Calculated properties

We ran PET-OMat-S (machine-learned potential) on trigonal SnC5Si2 in P3m1, #156 and found that its V/N is 11.0 Å³/atom.
When trigonal ordered Si0.5Sn0.5 in P3m1, #156 is calculated with LDA, the electronic density of states near the Fermi level (within about 0.2 eV) is 0.174 states/eV per atom.
When monoclinic TeCrO6 in Pm, #6 is calculated with PBE, the calculated bandgap energy is 0.69 eV.
When tetragonal MgSnZn2O4 in P-42m, #111 is calculated with PBE, the ΔE_f is -1.52 eV per atom.
We ran GLLB-SC on GeSi5 in Imm2 (+3% uniaxial strain along [001]) and found that its calculated smallest direct gap is 1.468 eV.
When orthorhombic Sn2ZrTiO6 in Pmm2, #25 is calculated with HSE06, the calculated bandgap energy is 2.35 eV.
When rhombohedral Cu2PbSiO6 in R3, #146 is calculated with PBEsol, the electronic density of states near the Fermi level (within about 0.2 eV) is 0.509 states/eV per atom, the electron spin polarization in an energy window around E_F is -97.13 % and the largest single-site spin moment (m_max) is 0.631 Bohr magnetons.
We ran LDA on Sb4As3I3 in C2/m (+2% biaxial strain in the (001) plane, other dimensions held) and found that its calculated bandgap energy is 0.00 eV.
We ran PBEsol on gahnite (ZnAl2O4) and found that its crystallographic density D_x is 4.587 g cm⁻³, its average nearest-neighbor distance ⟨d_NN⟩ is 1.922 Å, its a-axis lattice constant is 8.098 Å and its mean distance between the zinc site and the 4 closest atoms is 1.950 Å. Experiment gives it a density of 4.58 g/cm³ (spinel) and a = 8.086 Å (spinel, X-ray diffraction).
We ran PBE on a two-dimensional crystal of MoSSe and found that its minimum optical phonon frequency ω_min at the Γ point (imaginary modes negative) is 149.0 1/cm.
We ran PET-OMAD-S (machine-learned potential) on tetragonal Na2AuInP2 in P-4m2, #115 and found that its ΔE_f is -0.22 eV per atom.
When zinc-blende CdSe in F-43m, #216 is calculated with PBE+D3(BJ), the Hill-averaged Poisson ratio is 0.376, the v_L (polycrystal) is 3.515 km/s, the transverse elastic wave velocity in the polycrystal is 1.568 km/s and the Θ_D (elastic) is 172.2 K. In the lab, CdSe (P63mc) shows a Poisson's ratio of 0.37, a longitudinal speed of sound of 3.68 km/s (polycrystal, 295 K, ultrasonic pulse-echo), a transverse speed of sound of 1.54 km/s (single crystal, 300 K, piezoelectrically active shear mode) and a Debye temperature of 182 K.
We ran PBE on tetragonal NiCu2Zn in P4/mmm, #123 (uniaxially strained by +1.6% along [110]) and found that its a-axis lattice constant is 3.637 Å, its unit cell dimension c is 3.670 Å, its crystallographic density D_x is 8.594 g cm⁻³, its average nearest-neighbor distance ⟨d_NN⟩ is 2.552 Å, its minimum first-shell distance around Cu is 2.552 Å and its longest Cu–X distance (X = first-shell neighbor) is 2.591 Å. Measurements on unstrained NiCu2Zn (P4/mmm) find a = 3.635, c = 3.635 Å.
When orthorhombic LaZn2 in Imma, #74 is calculated with PBE+D3, the electronic density of states near the Fermi level (within about 0.4 eV) is 0.707 states/eV per atom.
We ran GFN1-xTB (tight binding) on trigonal In3PAs2 in P3m1, #156 (uniaxially strained by -1% along [0001]) and found that its minimum optical phonon frequency ω_min at the Γ point (imaginary modes negative) is 17.59 1/cm.
We ran MACE-MPA-0 (machine-learned potential) on Zr2Rh2BiSb in R3m (+0.5% uniaxial strain along [0001]) and found that its V/N is 21.6 Å³/atom.